Task: estimate the HSE06 hybrid DFT result for ordered BeHgS0.5Te1.5 (Pmm2) ((001) plane strained biaxially by -3%).
Answer: lattice parameter a 3.979 Å, b-axis length 4.042 Å, c-axis length 12.54 Å, calculated density 6.869 g cm⁻³, average nearest-neighbor distance ⟨dNN⟩ 2.486 Å and shortest bond length from Hg to its first coordination sphere 2.569 Å

Q: What does r2SCAN meta-GGA give for MoAl5 (R-3c)?
A: The lattice parameter a is 4.901 Å, the c-axis length is 26.23 Å, the calculated density is 4.216 g cm⁻³ and the average nearest-neighbor distance ⟨dNN⟩ is 2.713 Å.
When it is measured, a = 4.951, c = 26.23 Å (diffraction). When MoAl5 (phase not stated) is measured, the density is 3.981 g/cm³ (X-ray).